Crystal; Space group; Functional; Result; lab value
Mo2IrNi; P4/mmm; DFT (LDA); "DOS within ~0.2 eV of E_F 0.729 states/eV per atom; average Fermi velocity 4.084 10⁵ m/s"; -
V3Mo2; I4/mmm; PBEsol+DMFT; "largest screened d-shell local moment in the paramagnetic phase 0.173 μB; maximum instantaneous local moment of a d shell 1.859 μB; mass enhancement m*/m 1.206"; -
WMo3Se8; P-6m2; DFT (LDA); calculated minimum direct band gap 1.285 eV; -
scheelite lutetium orthovanadate; -; PBEsol+U; volume per atom 11 Å^3/atom; LuVO4 (I41/amd): volume 12.80 Å³/atom (298 K, diffraction)